Crystal & Symmetry & System & lab value & Theory & Remark & Result \\
\hline
indium gallium aluminum phosphide (InGaAlP₃) & P3m1, no. 156 & substitutional Pb on the In site (Pb_In), 1 in 4 & - & PW91 & - & calculated widest gap near the Fermi level 0.487 eV; calculated gap between filled and empty levels 0.000 eV \\
O₆Si₂Ti & C2, no. 5 & substitutional P on the O site (P_O) (site 3 of 3), 16.7% P & - & r²SCAN & doubtful & calculated widest gap near the Fermi level 1.231 eV \\
strontium calcium tungsten oxide (SrCaW₂O₈) & I4̄, no. 82 & substitutional vanadium on the W site (site 1 of 2), 1 in 4 & - & HSE06 & - & calculated widest gap near the Fermi level 3.743 eV; calculated gap between filled and empty levels 0.741 eV; net spin moment of the cell 1 μB; largest spin moment on one atom 0.254 μB \\
hydrophilite (CaCl₂) & - & substitutional S on the Cl site (S_Cl), 25% S & undoped CaCl2 (Pnnm): band gap 10.5 eV (single crystal, XPS and quantum yield) & HSE06@PBE & - & calculated widest gap near the Fermi level 3.456 eV; calculated gap between filled and empty levels 1.794 eV; net spin moment of the cell 1 μB; largest spin moment on one atom 0.435 μB \\
mercury zinc sulfide (HgZn₃S₄) & P3m1, no. 156 & neutral S-site vacancy (V_S) (site 6 of 8), 48-atom cell & - & HSE06@PBE & - & calculated widest gap near the Fermi level 1.862 eV; calculated gap between filled and empty levels 1.862 eV \\
GeO₆Si₂ & C2, no. 5 & substitutional N on the O site (N_O) (site 2 of 3), 4.17% N & - & PBEsol & - & calculated widest gap near the Fermi level 3.107 eV; calculated gap between filled and empty levels 0.934 eV \\
GeHfO₄ & C2/c, no. 15 & - & - & PBE & - & calculated widest gap near the Fermi level 4.126 eV; calculated gap between filled and empty levels 4.126 eV \\
magnesium zinc oxide (MgZn₅O₆) & P3m1, no. 156 & neutral Mg-on-Zn antisite defect (Mg_Zn) (site 5 of 5), 36-atom cell & - & PBEsol & - & calculated widest gap near the Fermi level 1.023 eV; calculated gap between filled and empty levels 1.023 eV \\
Li6ZnCl8 & Fm-3m & neutral Cl vacancy (6-fold site), 30-atom cell & - & PBE & - & calculated widest gap near the Fermi level 3.623 eV; calculated gap between filled and empty levels 0.000 eV \\
Ge₂N₈SiSn₃ & Imm2, no. 44 & - & - & HSE06 & - & calculated widest gap near the Fermi level 2.183 eV; calculated gap between filled and empty levels 2.183 eV \\
magnesium cadmium telluride (Mg₂Cd₃Te₅) & P1, no. 1 & substitutional Cl on the Te site (Cl_Te) (site 5 of 5), 1 in 15 & Cd0.6Mg0.4Te (alloy, F-43m): band gap 2.35 eV (film, 5 K) & LDA & - & calculated widest gap near the Fermi level 0.738 eV; calculated gap between filled and empty levels 0.000 eV \\
GeO₄Si & C2, no. 5 & - & - & PBEsol & - & calculated widest gap near the Fermi level 4.094 eV; calculated gap between filled and empty levels 4.094 eV \\
GeSe & - & two-dimensional (2D) nanosheet & - & r²SCAN & - & calculated widest gap near the Fermi level 1.047 eV; calculated gap between filled and empty levels 1.047 eV \\
Ge₄STe₃ & Pm, no. 6 & neutral Ge-on-Te antisite defect (Ge_Te) (site 3 of 3), 32-atom cell & - & PBE & - & calculated widest gap near the Fermi level 0.402 eV; calculated gap between filled and empty levels 0.000 eV \\
BaMg₂Bi₂ intermetallic & P3̄m1, no. 164 & substitutional Sb on the Bi site (Sb_Bi), 1 in 12 & - & r2SCAN+rVV10 & - & calculated widest gap near the Fermi level 1.019 eV; calculated gap between filled and empty levels 1.019 eV \\
gallium aluminum oxide (GaAl₃O₆) & R3, no. 146 & neutral Al-site vacancy (V_Al) (site 2 of 3), 40-atom cell & GaAl3O6 (alloy, R-3c): band gap 7.88 eV (film, XPS energy-loss onset) & PBE & - & calculated widest gap near the Fermi level 4.159 eV; calculated gap between filled and empty levels 0.000 eV \\